Simulation summary

Measurements on bulk Cs (phase not stated) find a band gap of 0 eV (metallic, no gap). At the r2SCAN+D3(BJ) level, the hcp Cs(0001) surface (17.6 Å slab) shows a calculated band gap of 0.00 eV.
According to HSE06, a 2D sheet of PdS2Se4Ta2 has a calculated band gap of 0.00 eV.
According to HSE06+D3(BJ), AgK2P in Cmcm, No. 63 has a calculated band gap of 1.84 eV.
At the r2SCAN+rVV10 level, MgY2 in R32, No. 155 shows a calculated band gap of 0.00 eV.
As measured, bulk Bi2S3 (orthorhombic, Pnma) has a band gap of 1.3 eV. At the PBE+D3(BJ) level, a sheet of Bi2S3 in R-3m (2 layers) shows a calculated band gap of 0.72 eV.
Measurements on BN (R3m) find an optical gap of 5.95 eV (3-layer polytype, 8 K, micro-photoluminescence). At the rev-vdW-DF2 level, r-BN in R3m, No. 160 shows a calculated band gap of 4.05 eV.
Experiment gives bulk As2GeZn (chalcopyrite, I-42d) a band gap of 1.15 eV (at Γ). According to PBE, the As2GeZn(11-20) surface in R3m, No. 160 (8.0 Å slab) has a calculated band gap of 0.24 eV.
Experimentally, bulk O2Si (P42/mnm) has an optical gap of 8.75 eV (single crystal, 290 K, optical absorption threshold). At the PBE0@PBE level, a (100) slab of stishovite (O2Si) (4.2 Å slab) shows a calculated band gap of 7.27 eV.
At the r2SCAN+SOC level, the (10-10) surface of Hf2ZrC3 in P-3m1 (8.5 Å film) shows a calculated band gap of 0.00 eV.
At the HSE06 level, the (010) surface of BiSc2N3 in Immm (9.6 Å film) shows a calculated band gap of 2.40 eV.
According to PBE0@PBE, a sheet of SnSO4 has a calculated band gap of 6.28 eV.
Experiment gives bulk Cl6Cs2Te (Fm-3m) an optical gap of 3.15 eV (powder, 300 K, UV-vis absorption). At the LDA level, the Cl6Cs2Te(111) surface in Fm-3m, No. 225 (5.8 Å slab) shows a calculated band gap of 2.50 eV.
According to r2SCAN+rVV10, the Al4MoRu(100) surface in Cmmm, No. 65 (4.5 Å slab) has a calculated band gap of 0.00 eV.
When BiI3 (R-3) is measured, the band gap is 1.7 eV. At the HSE06 level, BiI3 in P-31m, No. 162 shows a calculated band gap of 2.82 eV.
According to HSE06, the ordered Na0.5Li0.5Cl(110) surface in P4/mmm, No. 123 (5.4 Å slab) has a calculated band gap of 6.63 eV.
According to PBEsol, a (100) thin film of ordered PtGe0.5Si0.5 (thickness ≈ 8 Å, indexed as {110} in the underlying tetragonal cell) has a calculated band gap of 0.00 eV.
In the lab, CuInSe2 (I-42d) shows a band gap of 1.04 eV (chalcopyrite, 300 K). According to HSE06+D3(BJ)-ATM, chalcopyrite CuInSe2 in I-42d, No. 122 has a calculated band gap of 0.62 eV.
At the PBE level, the (010) surface of Ni3In2Sb2 in Cm (10.2 Å film) shows a calculated band gap of 0.00 eV.
At the PBEsol level, ordered Sn0.5Ge0.25Si0.25 in Cm, No. 8 shows a calculated band gap of 0.00 eV.
Measurements on CuAlSe2 (I-42d) find a band gap of 2.7 eV (chalcopyrite, 298 K). At the HSE03 level, chalcopyrite CuAlSe2 in I-42d shows a calculated band gap of 2.06 eV.
When BrCu (zinc blende, F-43m) is measured, the band gap is 2.91 eV (300 K). At the PBE level, β-BrCu in P6_3mc, No. 186 shows a calculated band gap of 0.47 eV.
At the PBE+D3(BJ) level, the S2SeZn3(11-20) surface in P3m1, No. 156 (5.8 Å slab) shows a calculated band gap of 2.25 eV.
According to vdW-DF-C09, NbS2ScSe2 in C2/m, No. 12 has a calculated band gap of 0.00 eV.
In the lab, bulk HfO4Si (amorphous) shows a band gap of 6.0 eV. According to PBEsol, the HfO4Si(010) surface in Cmmm, No. 65 (13.1 Å slab) has a calculated band gap of 1.70 eV.
Experimentally, SSeSn (alloy, P-3m1) has a band gap of 1.59 eV (nanostructure, diffuse reflectance). According to LDA, SSeSn in P-3m1, No. 164 has a calculated band gap of 0.56 eV.
In experiments on bulk GaP (zinc blende, F-43m), the band gap is 2.26 eV (indirect). At the PBE0@PBE level, the (110) surface of zinc-blende GaP in F-43m (11.7 Å film) shows a calculated band gap of 2.50 eV.
According to HSE06@PBE, MgZnSi2O6 in Cm has a calculated band gap of 5.27 eV.
Measurements on Al2O3 (R-3c) find a band gap of 9.0 eV. According to r2SCAN, Al2O3 in R-3, No. 148 has a calculated band gap of 6.80 eV.
At the PBE0@PBE level, the (100) surface of GeSiN2O in P21 (4.8 Å film) shows a calculated band gap of 4.86 eV.
Experimentally, bulk AlSb (zincblende, F-43m) has a band gap of 1.6 eV (0 K). At the r2SCAN level, the (110) surface of AlSb in F-43m (10.9 Å film) shows a calculated band gap of 0.82 eV.
At the r2SCAN level, ordered CaI0.25Br1.75 in Cm, No. 8 shows a calculated band gap of 4.51 eV.
At the PW91 level, a (100) thin film of AlAs3GaIn (thickness ≈ 8 Å, indexed as {100} in the underlying tetragonal cell, P substituted for the outermost As) shows a calculated band gap of 1.09 eV.